PBE0@PBE run on AlBAs2 [R3m, rhombohedral], (11-20) surface, d_slab = 7.4 Å finished: EA = 3.8 eV
GGA-PBE run on AsSbSeTe2 [C2, monoclinic], iodine on the selenium site (I_Se) (next to 2 As and 4 Sb), 1 in every 6 substituted finished: unit-cell parameter a = 7.442 Å, lattice parameter b = 22.89 Å, unit cell dimension c = 4.187 Å, average nearest-neighbor distance at the 6-coordinate dopant site = 3.336 Å, relative change in volume per atom = 5.522 %
GGA-PBEsol run on Ga5AlP4As2 [P3m1, trigonal], zinc on the gallium site (Zn_Ga) (site 2 of 5), 20% Zn doping finished: computed widest gap in the density of states around E_F = 0.663 eV, computed electronic gap between occupied and empty levels = 0.000 eV
WC run on Ge3Sn [P3m1, trigonal] (remark: doubtful: it includes the strain energy of another functional's geometry) finished: formation energy = 0.1 eV/atom
GGA-PBEsol run on CdZn3S4 [P3m1], Bi substituting for S (site 4 of 8), 12.5% Bi finished: unit-cell parameter a = 3.879 Å, unit cell dimension c = 26.55 Å, average nearest-neighbor distance at the 4-coordinate dopant site = 2.698 Å, relative change in volume per atom = 5.291 %
PBE+D3(BJ) run on Ga3Al2As5 [Cm, monoclinic] finished: volume per atom = 23 Å^3/atom
GGA-PBEsol run on face-centered cubic metallic silver, substitutional cadmium impurity (Cd_Ag), 1 in every 27 substituted (remark: doubtful) finished: electronic density of states near the Fermi level (within about 0.4 eV) = 0.286 states/eV per atom
GGA-PBE run on Zn5S3Se2 [Cm, monoclinic], neutral selenium self-interstitial (Se_i), 30-atom host supercell finished: computed widest gap in the density of states around E_F = 1.352 eV, computed electronic gap between occupied and empty levels = 1.352 eV
HSE06@PBE run on BaSrCl4 [P4/mmm, tetragonal], (101) surface, d_slab = 4.1 Å finished: computed band gap E_g = 6.3 eV
GGA-PBEsol run on Mg2SnZnO4 [Cmmm, orthorhombic] finished: formation energy = -1.8 eV/atom
r²SCAN run on LuSiGeNbO8 [I-4m2] finished: formation energy = -2.8 eV/atom
GGA-PBE run on Ag2TaNbO6 [C2] finished: direction-averaged hole mass m_h (harmonic mean) = 1.421 m₀
EAM (force field) run on TiMg [Pm-3m], (110) surface, 14.1 Å film finished: γ_surf = 0.4 J m⁻²
r²SCAN run on SiH [P-3m1, trigonal], freestanding sheet, 2 ML finished: computed minimum direct energy gap = 2.538 eV
GGA-PBE run on Mg2SeS [P4/mmm, tetragonal] finished: highest zone-center phonon frequency of the computed cell = 251.1 cm⁻¹, mixing energy relative to MgS and MgSe in the Fm-3m structure = 22.46 meV/atom
GGA-PBE run on rocksalt stannous telluride finished: volume per atom = 33 Å^3/atom; vs experimental value: volume 31.11 Å³/atom (diffraction)
AM05 run on Ni4BiAs3P4 [P1, triclinic] finished: electronic density of states near the Fermi level (within about 0.4 eV) = 0.323 states/eV per atom
LAK run on L10 NiPt [P4/mmm, tetragonal] (remark: doubtful: it includes the strain energy of another functional's geometry) finished: alloy formation energy referenced to the Fm-3m phases of nickel and platinum = -202.9 meV/atom
MACE-MPA-0 (machine-learned potential) run on CoPt2Ni [Pmmm, orthorhombic] (remark: without LO-TO splitting) finished: highest-frequency Γ mode without LO–TO splitting = 206 cm⁻¹
r²SCAN run on Hf2Zr2C3N [R-3m, rhombohedral] finished: electronic density of states near the Fermi level (within about 0.4 eV) = 0.145 states/eV per atom
PBEsol+D3(BJ) run on Ga5N2As3 [Cm], neutral He interstitial, 30-atom cell, from the pure elements (remark: doubtful: it includes the strain energy of another functional's geometry) finished: defect formation energy = 1.0 eV
WC run on Al2PSb [R3m, rhombohedral], (11-20) surface, d_slab = 10.3 Å finished: EA = 4.5 eV
PET-MAD-S 1.6 (machine-learned potential) run on PbCdS2 [R-3m], (10-10) surface, 6.9 Å film finished: γ_surf = 0.5 J m⁻²
PBE+D3(BJ) run on WMoSe4 [P-3m1, trigonal], neutral hydrogen interstitial defect (H_i), 36-atom supercell, referenced to the pure elements (remark: doubtful) finished: defect formation energy = 1.1 eV